When the (010) surface of EuH2 [Pnma] (7.3 Å film) is calculated with r²SCAN, the ionization potential is 1.80 eV. We ran rev-vdW-DF2 on Nb2Pd9Pt [P4/mmm] and found that its density of electronic states g(E) within roughly 0.4 eV on either side of the Fermi level is 0.528 states/eV per atom. When AlCoRhRu [P3m1] is calculated with GGA-PBEsol, the density of electronic states g(E) within roughly 0.4 eV on either side of the Fermi level is 0.944 states/eV per atom, the spin polarization near the Fermi level is -15.94 % and the maximum site-projected spin moment is 1.722 μ_B. When Pd2SbZr [P6_3/mmc] is calculated with LDA, the density of electronic states g(E) within roughly 0.4 eV on either side of the Fermi level is 0.561 states/eV per atom. We ran GGA-PBEsol on a neutral Sb-on-In antisite (next to 4 Sb) in In3Ga2P2Sb3 [Cm] (30-atom cell, from the pure elements) and found that its formation energy is 1.22 eV. We ran PET-OMAD-S (machine-learned potential) on tantalum on the yttrium site (13-fold site) in Co2Y6Zn [Immm] (sublattice concentration 1/24) and found that its substitution energy is 1.10 eV. We ran LDA on Sb substituting for Se in CuGePSe [R3m] (1 in 13) (remark: doubtful: it includes the strain energy of another functional's geometry) and found that its substitution energy is 1.44 eV. When zirconium on the tantalum site in rhombohedral double perovskite Ba2BiO6Ta (sublattice concentration 1/4) is calculated with r²SCAN (remark: doubtful: the moment doesn't fit the electron count, so bands are partly filled on this k-mesh), the calculated largest Eg near the Fermi energy is 2.548 eV and the calculated energy gap between occupied and unoccupied states is 0.000 eV. As measured, Ba2BiO6Ta (R-3) has a band gap of 3.2 eV (film, 40 nm, optical absorption). We ran GGA-PBEsol on AgCuHgS2Se2Sn [P1] and found that its V/N is 23.9 Å³ per atom. We ran r²SCAN on a neutral vacancy on the calcium sublattice (site 2 of 3) in Ca5Mg [P-6m2] (supercell size: 24 atoms) and found that its density of electronic states g(E) within roughly 0.4 eV on either side of the Fermi level is 1.087 states/eV per atom. We ran r²SCAN on aluminum on the iron site in Ba3Fe2O9Sn [P4/mmm] (sublattice concentration 1/4) and found that its substitution energy is -2.91 eV. We ran r²SCAN on BaO6RhTa [P312] and found that its E_f is -2.22 eV/atom. We ran HISS on the (11-20) surface plane of ordered BaPd3Ga0.5Al0.5 [R-3] (6.6 Å thick) and found that its electron work function is 3.52 eV. We ran HSE on Ag3NiPd2Sn2 [Pm] and found that its density of electronic states g(E) within roughly 0.4 eV on either side of the Fermi level is 0.332 states/eV per atom. When the (10-11) surface plane of As2S6Sn3 [P-3] (13.2 Å thick) is calculated with HISS, the calculated bandgap energy is 1.94 eV. When arsenic on the germanium site (site 1 of 2) in CGe2Si3 [P3m1] (sublattice concentration 1/8) is calculated with GGA-PBEsol, the density of electronic states g(E) within roughly 0.4 eV on either side of the Fermi level is 0.159 states/eV per atom. We ran PET-MAD-S 1.6 (machine-learned potential) on arsenic on the phosphorus site in PPdSr [P6_3/mmc] (sublattice concentration 1/8) and found that its substitution energy is 0.10 eV. We ran LDA on BaS4Se2Ta2 [Cm] (remark: doubtful: it includes the strain energy of another functional's geometry) and found that its E_f is -1.11 eV/atom. When Ag2BrCl2Cs [Cmcm] is calculated with r²SCAN, the mean interatomic distance between chlorine and its 2 nearest neighbouring atoms is 2.539 Å. When Cr3Cs2KTe6 [C2/m] is calculated with r²SCAN, the K0 is 34 GPa. We ran vdW-DF2 on V3Ni [Pm-3n] and found that its density of electronic states g(E) within roughly 0.4 eV on either side of the Fermi level is 1.372 states/eV per atom. We ran GGA-PBEsol on TaNb2Mo5 [I4/mmm] and found that its V/N is 16.1 Å³ per atom. When AgAuBaMg [R3m] is calculated with HSE, the density of electronic states g(E) within roughly 0.2 eV on either side of the Fermi level is 0.456 states/eV per atom and the average electron speed at the Fermi level is 6.887 10⁵ m/s. We ran HSE12s on GaIn2P2Sb [Cm] and found that its calculated minimum direct band gap is 0.655 eV.